Relaxed structures from a DFT study of interstitial Ti in MoSe2 (P63/mmc)

They can include metastable forms and reference structures, such as a clean host or a free molecule. Learned potentials proposed many of the starting structures, and made any amorphous part.

A periodic cell (Mo18TiSe36, net moment 4 μB), relaxed in HSE06:
{"group": "P-1", "cell": {"a": 9.916, "b": 9.916, "c": 13.093, "alpha": 90.0, "beta": 90.0, "gamma": 120.0}, "sites": [["Mo", "2i", 0.0525, 0.7768, 0.2547], ["Mo", "2i", 0.0568, 0.4447, 0.2548], ["Mo", "2i", 0.0572, 0.1141, 0.2546], ["Mo", "2i", 0.2658, 0.8878, 0.7431], ["Mo", "2i", 0.2752, 0.223, 0.7453], ["Mo", "2i", 0.277, 0.5544, 0.7453], ["Mo", "2i", 0.3784, 0.1129, 0.2568], ["Mo", "2i", 0.3868, 0.772, 0.2574], ["Mo", "2i", 0.388, 0.4449, 0.2548], ["Se", "2i", 0.05, 0.7744, 0.6178], ["Se", "2i", 0.0514, 0.775, 0.8719], ["Se", "2i", 0.0541, 0.1091, 0.8706], ["Se", "2i", 0.0542, 0.1093, 0.6205], ["Se", "2i", 0.0559, 0.4444, 0.87], ["Se", "2i", 0.0561, 0.4445, 0.6204], ["Se", "2i", 0.2762, 0.8866, 0.1341], ["Se", "2i", 0.2762, 0.226, 0.3822], ["Se", "2i", 0.2765, 0.8879, 0.3801], ["Se", "2i", 0.277, 0.2254, 0.128], ["Se", "2i", 0.2775, 0.5544, 0.3817], ["Se", "2i", 0.2785, 0.5566, 0.1294], ["Se", "2i", 0.3874, 0.1122, 0.6197], ["Se", "2i", 0.3877, 0.4444, 0.6204], ["Se", "2i", 0.388, 0.4445, 0.8699], ["Se", "2i", 0.3885, 0.1134, 0.8662], ["Se", "2i", 0.3894, 0.7799, 0.8646], ["Se", "2i", 0.3901, 0.7807, 0.6217], ["Ti", "1d", 0.5, 0, 0]]}

A periodic cell (18 Mo, 36 Se and 1 Ti atoms, charge -1, net moment 1 μB), relaxed in HSE06 with forces of up to 0.13 eV/Å left:
55
Lattice="9.916 0 0 4.958 8.5875 0 0 0 13.0926" pbc="T T T"
Se 8.307 6.66 1.643
Se 4.955 0.958 1.694
Se 3.308 3.828 1.693
Se 6.615 3.838 1.689
Se 9.921 3.834 1.668
Se 11.539 6.663 1.653
Se 1.659 0.954 1.763
Se 8.245 0.966 1.752
Se 4.957 6.71 1.771
Mo 3.322 1.918 3.326
Mo 6.582 1.926 3.324
Mo 4.956 4.759 3.328
Mo 8.296 4.788 3.324
Mo 11.545 4.781 3.325
Mo 9.912 7.613 3.326
Mo 9.9 1.984 3.352
Mo 6.75 7.562 3.354
Mo 13.087 7.591 3.353
Se 4.957 6.71 4.936
Se 1.651 0.954 4.954
Se 4.956 0.96 4.956
Se 8.249 0.967 4.96
Se 3.305 3.825 4.959
Se 6.617 3.834 4.955
Se 9.919 3.843 4.991
Se 8.318 6.651 5.017
Se 11.525 6.655 5.01
Se 3.348 1.932 8.076
Se 6.556 1.936 8.069
Se 9.916 1.878 8.15
Se 4.954 4.745 8.095
Se 8.257 4.753 8.13
Se 11.567 4.762 8.127
Se 6.625 7.619 8.126
Se 9.917 7.628 8.13
Se 13.222 7.633 8.131
Mo 1.786 0.994 9.732
Mo 8.124 1.024 9.732
Mo 4.974 6.606 9.734
Mo 4.961 0.975 9.76
Mo 3.327 3.807 9.76
Mo 6.579 3.8 9.762
Mo 9.918 3.829 9.758
Mo 8.291 6.661 9.762
Mo 11.552 6.669 9.76
Se 9.916 1.878 11.315
Se 6.629 7.621 11.336
Se 13.214 7.633 11.324
Se 3.334 1.924 11.433
Se 6.566 1.927 11.443
Se 8.259 4.75 11.397
Se 4.953 4.754 11.416
Se 11.565 4.76 11.393
Se 9.919 7.63 11.392
Ti -0.001 0 13.09

A periodic cell (18 Mo, 36 Se and 1 Ti atoms, charge +4), relaxed in DD-RSH-CAM:
55
Lattice="9.916 0 0 4.958 8.5875 0 0 0 13.0926" pbc="T T T"
Ti 9.911 0.005 0.042
Se 1.707 0.987 1.572
Se 4.957 0.957 1.607
Se 8.205 0.994 1.565
Se 3.303 3.821 1.603
Se 6.618 3.825 1.587
Se 9.92 3.854 1.598
Se 4.961 6.617 1.566
Se 8.293 6.673 1.601
Se 11.545 6.671 1.604
Mo 3.314 1.918 3.233
Mo 6.592 1.925 3.228
Mo 9.91 1.923 3.197
Mo 4.96 4.748 3.228
Mo 8.253 4.766 3.241
Mo 11.571 4.769 3.248
Mo 6.618 7.624 3.201
Mo 13.208 7.628 3.201
Mo 9.914 7.64 3.25
Se 1.641 0.953 4.845
Se 8.272 0.957 4.844
Se 4.96 6.689 4.845
Se 4.962 0.972 4.888
Se 3.317 3.818 4.888
Se 6.605 3.816 4.888
Se 9.915 3.803 4.872
Se 8.247 6.689 4.876
Se 11.591 6.695 4.878
Se 3.286 1.894 8.203
Se 6.625 1.899 8.207
Se 9.913 1.903 8.238
Se 4.959 4.779 8.208
Se 8.272 4.774 8.204
Se 11.553 4.771 8.203
Se 6.607 7.628 8.236
Se 9.911 7.611 8.203
Se 13.227 7.632 8.238
Mo 4.96 0.947 9.834
Mo 3.302 3.819 9.836
Mo 6.621 3.821 9.843
Mo 1.667 0.959 9.874
Mo 8.255 0.964 9.877
Mo 9.914 3.835 9.864
Mo 4.964 6.662 9.876
Mo 8.277 6.666 9.863
Mo 11.562 6.671 9.859
Se 3.326 1.915 11.477
Se 6.583 1.914 11.481
Se 9.916 1.946 11.519
Se 4.954 4.737 11.483
Se 8.254 4.763 11.499
Se 11.573 4.765 11.484
Se 6.642 7.608 11.521
Se 9.917 7.633 11.48
Se 13.191 7.609 11.513

A periodic cell (18 Mo, 36 Se and 1 Ti atoms, charge +4), relaxed in DD-RSH-CAM:
55
Lattice="9.916 0 0 4.958 8.5875 0 0 0 13.0926" pbc="T T T"
Ti 4.954 8.579 0.007
Se 1.667 1 1.704
Se 4.956 0.953 1.676
Se 8.253 1.006 1.696
Se 3.303 3.813 1.677
Se 6.615 3.814 1.667
Se 9.917 3.834 1.688
Se 4.967 6.636 1.667
Se 8.279 6.673 1.68
Se 11.556 6.672 1.68
Mo 3.322 1.915 3.317
Mo 6.586 1.916 3.313
Mo 9.912 1.936 3.342
Mo 4.956 4.747 3.307
Mo 8.251 4.766 3.324
Mo 11.57 4.768 3.326
Mo 6.617 7.627 3.307
Mo 9.913 7.637 3.323
Mo 13.21 7.629 3.301
Se 1.663 0.958 4.945
Se 8.254 0.957 4.941
Se 4.958 6.678 4.927
Se 8.257 6.686 4.948
Se 11.582 6.69 4.947
Se 4.962 0.962 4.959
Se 3.317 3.818 4.955
Se 6.6 3.814 4.954
Se 9.916 3.836 4.965
Se 3.293 1.899 8.137
Se 6.616 1.903 8.137
Se 4.958 4.753 8.122
Se 8.274 4.773 8.134
Se 11.555 4.769 8.132
Se 6.621 7.63 8.144
Se 9.911 7.625 8.128
Se 13.21 7.629 8.141
Se 9.916 1.911 8.157
Mo 4.962 6.654 9.744
Mo 1.665 0.96 9.781
Mo 4.961 0.951 9.762
Mo 8.256 0.962 9.776
Mo 3.303 3.821 9.76
Mo 6.622 3.822 9.762
Mo 9.917 3.838 9.781
Mo 8.287 6.672 9.774
Mo 11.551 6.673 9.769
Se 3.317 1.915 11.404
Se 6.596 1.914 11.405
Se 9.908 1.942 11.418
Se 4.957 4.755 11.398
Se 8.259 4.772 11.419
Se 11.57 4.774 11.409
Se 6.621 7.588 11.39
Se 9.917 7.636 11.41
Se 13.206 7.591 11.38

A periodic cell (18 Mo, 36 Se and 1 Ti atoms, charge +3, net moment 1 μB), relaxed in DD-RSH-CAM:
55
Lattice="9.916 0 0 4.958 8.5875 0 0 0 13.0926" pbc="T T T"
Ti 14.863 8.582 0.011
Se 4.951 0.956 1.643
Se 8.23 1.01 1.643
Se 3.3 3.817 1.641
Se 6.61 3.82 1.633
Se 9.917 3.84 1.642
Se 4.984 6.628 1.644
Se 8.28 6.676 1.643
Se 11.554 6.676 1.641
Se 1.687 0.98 1.66
Mo 3.318 1.919 3.283
Mo 6.586 1.92 3.276
Mo 9.912 1.932 3.282
Mo 4.954 4.747 3.275
Mo 8.256 4.769 3.281
Mo 11.57 4.771 3.283
Mo 6.626 7.623 3.282
Mo 9.914 7.639 3.284
Mo 13.214 7.632 3.257
Se 1.653 0.959 4.912
Se 4.959 0.962 4.927
Se 8.258 0.957 4.902
Se 3.309 3.82 4.927
Se 6.602 3.814 4.924
Se 9.915 3.823 4.923
Se 4.954 6.678 4.902
Se 8.264 6.68 4.924
Se 11.585 6.692 4.913
Se 3.291 1.897 8.17
Se 6.611 1.908 8.161
Se 9.92 1.911 8.183
Se 4.96 4.764 8.162
Se 8.273 4.774 8.165
Se 11.564 4.768 8.161
Se 6.617 7.63 8.183
Se 9.913 7.624 8.16
Se 13.219 7.628 8.174
Mo 4.96 0.949 9.801
Mo 1.661 0.957 9.823
Mo 8.248 0.965 9.802
Mo 3.304 3.817 9.803
Mo 6.619 3.819 9.805
Mo 9.92 3.839 9.813
Mo 4.962 6.656 9.802
Mo 8.285 6.669 9.813
Mo 11.555 6.668 9.804
Se 3.319 1.911 11.443
Se 6.595 1.912 11.442
Se 9.894 1.949 11.442
Se 4.957 4.749 11.443
Se 11.574 4.77 11.446
Se 6.637 7.587 11.443
Se 9.922 7.632 11.443
Se 13.189 7.609 11.423
Se 8.264 4.768 11.455

A periodic cell (18 Mo, 36 Se and 1 Ti atoms, charge +2, net moment 2 μB), relaxed in DD-RSH-CAM:
55
Lattice="9.916 0 0 4.958 8.5875 0 0 0 13.0926" pbc="T T T"
Se 1.688 0.978 1.725
Se 4.959 0.961 1.684
Se 8.229 0.978 1.721
Se 3.308 3.822 1.683
Se 6.612 3.822 1.675
Se 9.917 3.828 1.684
Se 4.959 6.645 1.723
Se 8.27 6.682 1.685
Se 11.566 6.683 1.687
Mo 3.322 1.922 3.325
Mo 6.589 1.924 3.323
Mo 9.911 1.924 3.334
Mo 4.957 4.748 3.323
Mo 8.257 4.769 3.32
Mo 11.567 4.77 3.321
Mo 6.621 7.625 3.336
Mo 9.912 7.636 3.322
Mo 13.205 7.626 3.337
Se 1.663 0.965 4.96
Se 4.961 0.962 4.966
Se 8.255 0.965 4.962
Se 3.309 3.822 4.966
Se 6.61 3.82 4.966
Se 9.916 3.826 4.962
Se 4.959 6.672 4.963
Se 8.269 6.679 4.963
Se 11.565 6.68 4.965
Se 3.309 1.907 8.121
Se 6.604 1.908 8.123
Se 9.914 1.915 8.124
Se 4.958 4.761 8.124
Se 8.263 4.767 8.12
Se 11.565 4.765 8.12
Se 6.618 7.622 8.124
Se 9.912 7.626 8.12
Se 13.21 7.623 8.126
Mo 1.669 0.961 9.749
Mo 8.253 0.963 9.75
Mo 4.961 0.952 9.764
Mo 3.307 3.817 9.765
Mo 6.617 3.818 9.767
Mo 9.916 3.84 9.763
Mo 4.962 6.663 9.752
Mo 8.285 6.664 9.763
Mo 11.551 6.665 9.761
Se 3.307 1.905 11.399
Se 6.604 1.905 11.401
Se 9.914 1.943 11.363
Se 4.956 4.76 11.402
Se 8.262 4.765 11.411
Se 11.566 4.766 11.404
Se 6.644 7.609 11.365
Se 9.915 7.626 11.402
Se 13.185 7.61 11.361
Ti -0.001 0 13.089

A periodic cell (Mo18TiSe36, charge +1, net moment 3 μB), relaxed in DD-RSH-CAM:
{"group": "P-1", "cell": {"a": 9.916, "b": 9.916, "c": 13.093, "alpha": 90.0, "beta": 90.0, "gamma": 120.0}, "sites": [["Mo", "2i", 0.1111, 0.5562, 0.745], ["Mo", "2i", 0.1123, 0.8862, 0.7425], ["Mo", "2i", 0.1127, 0.2273, 0.7424], ["Mo", "2i", 0.224, 0.4476, 0.2553], ["Mo", "2i", 0.2241, 0.7765, 0.2547], ["Mo", "2i", 0.2257, 0.1129, 0.2574], ["Mo", "2i", 0.4448, 0.8896, 0.7452], ["Mo", "2i", 0.4449, 0.5566, 0.7451], ["Mo", "2i", 0.4474, 0.2237, 0.7453], ["Se", "2i", 0.1118, 0.556, 0.1296], ["Se", "2i", 0.1118, 0.5566, 0.3802], ["Se", "2i", 0.1129, 0.2244, 0.1339], ["Se", "2i", 0.113, 0.2252, 0.3812], ["Se", "2i", 0.1131, 0.8886, 0.3809], ["Se", "2i", 0.1131, 0.8891, 0.1343], ["Se", "2i", 0.222, 0.4448, 0.87], ["Se", "2i", 0.2221, 0.7773, 0.8701], ["Se", "2i", 0.2227, 0.1109, 0.8653], ["Se", "2i", 0.2234, 0.1114, 0.6194], ["Se", "2i", 0.2234, 0.7764, 0.6187], ["Se", "2i", 0.2235, 0.4474, 0.6187], ["Se", "2i", 0.4447, 0.889, 0.3803], ["Se", "2i", 0.4449, 0.5559, 0.1295], ["Se", "2i", 0.4451, 0.2224, 0.1299], ["Se", "2i", 0.4452, 0.8896, 0.1289], ["Se", "2i", 0.4453, 0.5565, 0.3803], ["Se", "2i", 0.447, 0.2235, 0.3809], ["Ti", "1a", 0, 0, 0]]}

A periodic cell (18 Mo, 36 Se and 1 Ti atoms, charge -1, net moment 3 μB), relaxed in DD-RSH-CAM with forces of up to 0.12 eV/Å left:
55
Lattice="9.916 0 0 4.958 8.5875 0 0 0 13.0926" pbc="T T T"
Se 9.914 3.863 1.649
Se 4.958 0.96 1.69
Se 3.301 3.804 1.707
Se 6.617 3.828 1.688
Se 4.942 6.651 1.75
Se 8.302 6.667 1.666
Se 11.57 6.685 1.691
Se 1.635 0.952 1.776
Se 8.249 0.97 1.756
Mo 3.333 1.898 3.341
Mo 6.59 1.932 3.331
Mo 4.96 4.736 3.335
Mo 8.287 4.779 3.327
Mo 11.536 4.777 3.332
Mo 9.92 7.633 3.332
Mo 9.883 2.059 3.358
Mo 6.687 7.539 3.352
Mo 13.165 7.612 3.366
Se 1.624 0.937 4.947
Se 4.965 0.96 4.979
Se 8.262 0.973 4.967
Se 3.3 3.81 4.965
Se 6.622 3.826 4.968
Se 9.915 3.88 5.019
Se 4.955 6.666 4.969
Se 8.308 6.662 5.001
Se 11.555 6.675 4.992
Se 3.318 1.912 8.094
Se 6.566 1.926 8.085
Se 9.918 1.921 8.117
Se 4.958 4.708 8.068
Se 8.251 4.761 8.118
Se 11.573 4.777 8.121
Se 6.612 7.615 8.118
Se 9.909 7.627 8.108
Se 13.25 7.65 8.139
Mo 1.708 0.975 9.72
Mo 8.187 1.048 9.734
Mo 4.991 6.53 9.727
Mo 11.541 6.689 9.745
Mo 4.954 0.954 9.755
Mo 3.336 3.811 9.755
Mo 6.586 3.808 9.759
Mo 9.913 3.851 9.751
Mo 8.284 6.656 9.755
Se 9.931 1.936 11.337
Se 6.625 7.617 11.331
Se 13.238 7.636 11.31
Se 3.303 1.903 11.396
Se 6.572 1.921 11.42
Se 4.959 4.725 11.436
Se 8.256 4.759 11.398
Se 11.572 4.783 11.38
Se 9.916 7.627 11.396
Ti 0 0 13.09

A periodic cell (18 Mo, 36 Se and 1 Ti atoms, charge -1, net moment 1 μB), relaxed in DD-RSH-CAM:
55
Lattice="9.916 0 0 4.958 8.5875 0 0 0 13.0926" pbc="T T T"
Ti 4.957 8.586 0.035
Se 9.922 3.866 1.643
Se 8.305 6.667 1.643
Se 4.955 0.963 1.703
Se 3.305 3.818 1.702
Se 6.623 3.826 1.693
Se 11.532 6.664 1.652
Se 1.659 0.965 1.761
Se 8.262 0.955 1.773
Se 4.953 6.678 1.774
Mo 3.318 1.921 3.337
Mo 6.588 1.926 3.33
Mo 9.909 2.064 3.348
Mo 4.959 4.745 3.332
Mo 8.296 4.792 3.321
Mo 11.541 4.782 3.328
Mo 6.737 7.551 3.348
Mo 9.907 7.612 3.329
Mo 13.085 7.552 3.361
Se 1.631 0.944 4.941
Se 8.278 0.954 4.94
Se 4.963 6.694 4.941
Se 4.959 0.961 4.962
Se 3.304 3.822 4.964
Se 6.626 3.827 4.957
Se 9.917 3.873 5.012
Se 8.307 6.658 5.013
Se 11.517 6.655 5.021
Se 3.317 1.91 8.091
Se 6.571 1.919 8.087
Se 9.917 1.926 8.115
Se 4.952 4.716 8.082
Se 8.249 4.763 8.123
Se 11.569 4.775 8.118
Se 6.623 7.625 8.118
Se 9.921 7.623 8.12
Se 13.252 7.648 8.14
Mo 1.693 0.986 9.726
Mo 8.198 1.044 9.736
Mo 4.998 6.561 9.733
Mo 4.954 0.959 9.755
Mo 3.312 3.804 9.754
Mo 6.586 3.799 9.76
Mo 9.911 3.845 9.758
Mo 8.285 6.66 9.759
Mo 11.566 6.672 9.751
Se 9.923 1.931 11.347
Se 6.625 7.628 11.34
Se 13.238 7.634 11.323
Se 3.305 1.904 11.4
Se 6.573 1.913 11.42
Se 4.947 4.724 11.423
Se 8.248 4.76 11.401
Se 11.571 4.776 11.389
Se 9.925 7.623 11.389

A periodic cell (18 Mo, 36 Se and 1 Ti atoms, charge -4), relaxed in DD-RSH-CAM:
55
Lattice="9.916 0 0 4.958 8.5875 0 0 0 13.0926" pbc="T T T"
Ti 3.1 1.763 0.728
Se 1.144 0.681 1.319
Se 5.1 0.89 1.596
Se 3.314 3.954 1.583
Se 8.185 0.976 1.73
Se 6.587 3.801 1.684
Se 9.911 3.815 1.668
Se 4.932 6.607 1.72
Se 8.266 6.682 1.666
Se 11.582 6.685 1.66
Mo 9.908 1.904 3.283
Mo 8.253 4.764 3.302
Mo 11.546 4.801 3.311
Mo 6.607 7.637 3.272
Mo 9.938 7.6 3.317
Mo 13.202 7.624 3.332
Mo 6.59 1.927 3.397
Mo 3.597 2.057 3.369
Mo 4.965 4.742 3.383
Se 1.798 1.039 4.797
Se 9.921 3.806 4.928
Se 8.255 6.692 4.922
Se 5.018 0.884 5.033
Se 8.314 0.966 4.965
Se 6.653 3.843 5.01
Se 3.282 3.894 5.013
Se 4.995 6.716 4.95
Se 11.565 6.676 4.966
Se 6.614 7.539 8.038
Se 6.622 1.895 8.127
Se 4.987 4.771 8.117
Se 8.245 4.765 8.136
Se 11.555 4.831 8.131
Se 3.234 1.943 8.211
Se 9.991 1.942 8.189
Se 9.899 7.636 8.15
Se 13.252 7.65 8.154
Mo 1.649 0.686 9.773
Mo 4.976 0.962 9.764
Mo 8.285 0.977 9.771
Mo 6.61 3.799 9.779
Mo 9.921 3.934 9.786
Mo 3.318 3.972 9.769
Mo 5.033 6.656 9.778
Mo 8.203 6.662 9.78
Mo 11.584 6.707 9.777
Se 3.236 1.951 11.302
Se 6.618 1.887 11.417
Se 9.981 1.937 11.357
Se 4.982 4.77 11.435
Se 8.24 4.77 11.436
Se 11.571 4.834 11.436
Se 9.899 7.647 11.401
Se 13.255 7.654 11.405
Se 6.621 7.536 11.52

A periodic cell (18 Mo, 36 Se and 1 Ti atoms, charge -4, net moment 2 μB), relaxed in DD-RSH-CAM with forces of up to 0.18 eV/Å left:
55
Lattice="9.916 0 0 4.958 8.5875 0 0 0 13.0926" pbc="T T T"
Ti 3.094 1.757 0.708
Se 1.133 0.679 1.339
Se 5.126 0.89 1.615
Se 3.323 3.97 1.605
Se 8.183 0.968 1.725
Se 6.597 3.808 1.691
Se 9.913 3.821 1.673
Se 4.929 6.611 1.722
Se 8.265 6.678 1.671
Se 11.581 6.683 1.657
Mo 9.884 1.903 3.287
Mo 8.255 4.766 3.309
Mo 11.547 4.814 3.316
Mo 6.601 7.625 3.279
Mo 9.942 7.59 3.318
Mo 13.193 7.618 3.336
Mo 6.594 1.924 3.391
Mo 3.622 2.072 3.37
Mo 4.963 4.745 3.38
Se 1.801 1.044 4.781
Se 9.922 3.807 4.933
Se 8.254 6.691 4.93
Se 5.018 0.88 5.034
Se 8.302 0.963 4.973
Se 6.653 3.841 5.012
Se 3.277 3.895 5.017
Se 4.995 6.712 4.955
Se 11.558 6.674 4.976
Se 6.632 1.913 8.138
Se 5.005 4.78 8.124
Se 8.262 4.776 8.126
Se 11.519 4.813 8.109
Se 6.614 7.587 8.098
Se 9.907 7.601 8.114
Se 13.221 7.63 8.148
Se 3.309 1.942 8.195
Se 9.941 1.922 8.155
Mo 1.634 0.825 9.77
Mo 5.025 0.865 9.755
Mo 8.274 0.951 9.773
Mo 6.657 3.83 9.78
Mo 9.903 3.883 9.782
Mo 3.282 4.005 9.754
Mo 4.981 6.679 9.776
Mo 8.255 6.667 9.778
Mo 11.549 6.683 9.777
Se 3.319 1.958 11.301
Se 6.623 1.901 11.403
Se 9.94 1.921 11.389
Se 4.987 4.775 11.418
Se 8.26 4.778 11.441
Se 11.536 4.806 11.443
Se 9.906 7.615 11.432
Se 13.223 7.631 11.408
Se 6.617 7.58 11.453

A periodic cell (18 Mo, 36 Se and 1 Ti atoms, charge -3, net moment 1 μB), relaxed in DD-RSH-CAM with forces of up to 0.15 eV/Å left:
55
Lattice="9.916 0 0 4.958 8.5875 0 0 0 13.0926" pbc="T T T"
Ti 3.279 1.959 0.396
Se 5.03 0.856 1.732
Se 8.213 0.956 1.698
Se 6.611 3.822 1.748
Se 9.923 3.815 1.745
Se 8.316 6.633 1.669
Se 11.568 6.661 1.683
Se 1.566 0.917 1.834
Se 3.315 3.972 1.764
Se 4.981 6.735 1.785
Mo 6.6 1.896 3.373
Mo 9.739 1.92 3.397
Mo 3.363 1.962 3.396
Mo 4.987 4.796 3.39
Mo 8.279 4.785 3.364
Mo 11.559 4.82 3.39
Mo 6.773 7.519 3.396
Mo 9.933 7.507 3.391
Mo 13.115 7.657 3.361
Se 4.939 0.902 5.003
Se 1.637 0.964 4.961
Se 6.626 3.815 5
Se 9.916 3.83 5.011
Se 3.31 3.854 5.022
Se 4.962 6.743 4.979
Se 8.192 0.943 5.052
Se 8.309 6.618 5.082
Se 11.577 6.667 5.061
Se 5.024 4.806 8.048
Se 6.608 7.563 8.03
Se 9.908 7.562 8.045
Se 3.311 1.941 8.091
Se 6.626 1.925 8.097
Se 9.91 1.92 8.094
Se 8.264 4.768 8.098
Se 11.509 4.808 8.058
Se 13.22 7.631 8.125
Mo 1.614 0.811 9.664
Mo 5.018 0.82 9.666
Mo 8.269 0.959 9.737
Mo 6.628 3.856 9.737
Mo 9.908 3.855 9.737
Mo 3.317 4.027 9.663
Mo 4.992 6.672 9.734
Mo 8.255 6.672 9.732
Mo 11.538 6.671 9.736
Se 3.306 1.958 11.06
Se 6.586 1.901 11.346
Se 9.95 1.898 11.344
Se 4.977 4.781 11.391
Se 8.263 4.773 11.387
Se 11.551 4.786 11.385
Se 6.617 7.613 11.401
Se 9.901 7.61 11.391
Se 13.22 7.63 11.361

A periodic cell (Mo18TiSe36, net moment 4 μB), relaxed in DD-RSH-CAM:
{"group": "P-1", "cell": {"a": 9.916, "b": 9.916, "c": 13.093, "alpha": 90.0, "beta": 90.0, "gamma": 120.0}, "sites": [["Mo", "2i", 0.0523, 0.7766, 0.2551], ["Mo", "2i", 0.0569, 0.4448, 0.255], ["Mo", "2i", 0.0572, 0.114, 0.2548], ["Mo", "2i", 0.2654, 0.8874, 0.743], ["Mo", "2i", 0.2751, 0.2232, 0.7449], ["Mo", "2i", 0.2769, 0.5543, 0.7448], ["Mo", "2i", 0.3782, 0.113, 0.257], ["Mo", "2i", 0.3865, 0.7717, 0.2575], ["Mo", "2i", 0.388, 0.4449, 0.2551], ["Se", "2i", 0.0497, 0.7742, 0.6175], ["Se", "2i", 0.051, 0.7748, 0.8719], ["Se", "2i", 0.0541, 0.1092, 0.62], ["Se", "2i", 0.0542, 0.1092, 0.8704], ["Se", "2i", 0.0559, 0.4445, 0.8698], ["Se", "2i", 0.056, 0.4446, 0.62], ["Se", "2i", 0.2754, 0.8864, 0.1344], ["Se", "2i", 0.2761, 0.2261, 0.3826], ["Se", "2i", 0.2765, 0.8879, 0.3804], ["Se", "2i", 0.2769, 0.2256, 0.1281], ["Se", "2i", 0.2776, 0.5546, 0.382], ["Se", "2i", 0.2785, 0.5566, 0.1295], ["Se", "2i", 0.3874, 0.1122, 0.6195], ["Se", "2i", 0.3878, 0.4444, 0.62], ["Se", "2i", 0.3879, 0.4445, 0.8697], ["Se", "2i", 0.388, 0.1137, 0.8658], ["Se", "2i", 0.3892, 0.7793, 0.8641], ["Se", "2i", 0.3902, 0.7808, 0.6214], ["Ti", "1d", 0.5, 0, 0]]}

A periodic cell (18 Mo, 36 Se and 1 Ti atoms, charge -1, net moment 1 μB), relaxed in DD-RSH-CAM:
55
Lattice="9.916 0 0 4.958 8.5875 0 0 0 13.0926" pbc="T T T"
Se 8.308 6.66 1.644
Se 4.956 0.962 1.693
Se 3.305 3.827 1.696
Se 6.619 3.838 1.692
Se 9.921 3.834 1.667
Se 11.537 6.663 1.653
Se 1.662 0.959 1.766
Se 8.244 0.972 1.754
Se 4.958 6.696 1.766
Mo 3.323 1.918 3.331
Mo 6.582 1.927 3.328
Mo 4.955 4.752 3.332
Mo 8.303 4.787 3.326
Mo 11.538 4.78 3.328
Mo 9.911 7.617 3.325
Mo 9.902 1.985 3.356
Mo 6.745 7.564 3.352
Mo 13.09 7.592 3.35
Se 4.956 6.707 4.94
Se 1.653 0.953 4.956
Se 4.957 0.961 4.961
Se 8.248 0.966 4.961
Se 3.302 3.825 4.964
Se 6.62 3.834 4.961
Se 9.92 3.843 5
Se 8.316 6.654 5.017
Se 11.526 6.659 5.009
Se 3.347 1.929 8.078
Se 6.558 1.933 8.069
Se 9.917 1.88 8.146
Se 4.954 4.744 8.087
Se 8.254 4.754 8.124
Se 11.571 4.762 8.122
Se 6.626 7.621 8.124
Se 9.917 7.627 8.125
Se 13.22 7.634 8.129
Mo 1.783 0.994 9.736
Mo 8.129 1.022 9.734
Mo 4.972 6.604 9.73
Mo 4.962 0.97 9.76
Mo 3.334 3.808 9.758
Mo 6.573 3.801 9.759
Mo 9.918 3.835 9.754
Mo 8.291 6.661 9.758
Mo 11.55 6.669 9.755
Se 9.916 1.892 11.32
Se 6.63 7.615 11.333
Se 13.212 7.628 11.321
Se 3.336 1.925 11.432
Se 6.566 1.928 11.441
Se 4.952 4.754 11.418
Se 8.255 4.75 11.395
Se 11.568 4.76 11.391
Se 9.918 7.626 11.393
Ti -0.001 0 13.09

A periodic cell (18 Mo, 36 Se and 1 Ti atoms, charge -1, net moment 1 μB), relaxed in DD-RSH-CAM:
55
Lattice="9.916 0 0 4.958 8.5875 0 0 0 13.0926" pbc="T T T"
Ti 9.91 0.006 0.029
Se 9.919 3.862 1.647
Se 8.303 6.663 1.645
Se 4.955 0.959 1.702
Se 3.307 3.816 1.7
Se 6.62 3.825 1.692
Se 11.534 6.662 1.651
Se 1.648 0.964 1.767
Se 8.268 0.968 1.774
Se 4.959 6.682 1.775
Mo 3.316 1.919 3.337
Mo 6.589 1.926 3.33
Mo 4.959 4.743 3.33
Mo 8.292 4.791 3.324
Mo 11.543 4.78 3.328
Mo 9.909 7.606 3.328
Mo 9.908 2.067 3.359
Mo 6.737 7.554 3.351
Mo 13.089 7.56 3.355
Se 1.633 0.944 4.947
Se 8.276 0.954 4.943
Se 4.96 6.695 4.939
Se 4.959 0.957 4.961
Se 3.306 3.821 4.964
Se 6.621 3.826 4.958
Se 9.917 3.878 5.017
Se 8.309 6.656 5.014
Se 11.523 6.655 5.016
Se 3.341 1.933 8.078
Se 6.571 1.93 8.076
Se 9.915 1.881 8.14
Se 4.959 4.75 8.102
Se 8.263 4.76 8.12
Se 11.561 4.765 8.118
Se 6.626 7.614 8.112
Se 9.912 7.636 8.124
Se 13.212 7.628 8.113
Mo 1.766 0.97 9.728
Mo 8.153 0.988 9.732
Mo 4.965 6.632 9.725
Mo 4.961 0.978 9.757
Mo 3.315 3.818 9.755
Mo 6.606 3.807 9.759
Mo 9.913 3.834 9.757
Mo 8.288 6.661 9.76
Mo 11.55 6.671 9.753
Se 9.918 1.883 11.312
Se 6.619 7.606 11.346
Se 13.212 7.609 11.341
Se 3.328 1.927 11.418
Se 6.578 1.924 11.43
Se 4.957 4.763 11.396
Se 8.262 4.757 11.402
Se 11.562 4.765 11.391
Se 9.917 7.635 11.391

A periodic cell (18 Mo and 36 Se atoms), relaxed in DD-RSH-CAM:
54
Lattice="9.916 0 0 4.958 8.5875 0 0 0 13.0926" pbc="T T T"
Se 1.654 0.954 1.667
Se 4.961 0.954 1.666
Se 8.267 0.954 1.669
Se 3.309 3.819 1.667
Se 6.613 3.817 1.668
Se 9.92 3.817 1.669
Se 4.961 6.681 1.669
Se 8.266 6.68 1.669
Se 11.572 6.68 1.669
Mo 3.303 1.904 3.302
Mo 6.608 1.905 3.306
Mo 9.915 1.904 3.305
Mo 4.957 4.766 3.306
Mo 8.262 4.767 3.306
Mo 11.569 4.767 3.306
Mo 6.609 7.63 3.305
Mo 9.916 7.631 3.306
Mo 13.221 7.63 3.306
Se 1.655 0.954 4.941
Se 4.96 0.956 4.944
Se 8.268 0.955 4.941
Se 3.31 3.815 4.943
Se 6.614 3.817 4.943
Se 9.92 3.817 4.941
Se 4.962 6.68 4.942
Se 8.267 6.679 4.942
Se 11.572 6.679 4.943
Se 3.309 1.908 8.191
Se 6.615 1.907 8.19
Se 9.919 1.907 8.19
Se 4.962 4.768 8.19
Se 8.268 4.769 8.19
Se 11.572 4.767 8.19
Se 6.615 7.634 8.19
Se 9.92 7.631 8.19
Se 13.225 7.631 8.19
Mo 1.662 0.958 9.827
Mo 4.966 0.957 9.828
Mo 8.271 0.956 9.827
Mo 3.312 3.819 9.826
Mo 6.619 3.817 9.827
Mo 9.924 3.817 9.827
Mo 4.966 6.683 9.826
Mo 8.272 6.682 9.827
Mo 11.577 6.68 9.827
Se 3.309 1.907 11.465
Se 6.615 1.907 11.464
Se 9.92 1.905 11.464
Se 4.963 4.768 11.464
Se 8.268 4.768 11.464
Se 11.573 4.766 11.464
Se 6.615 7.633 11.464
Se 9.921 7.63 11.464
Se 13.225 7.63 11.463
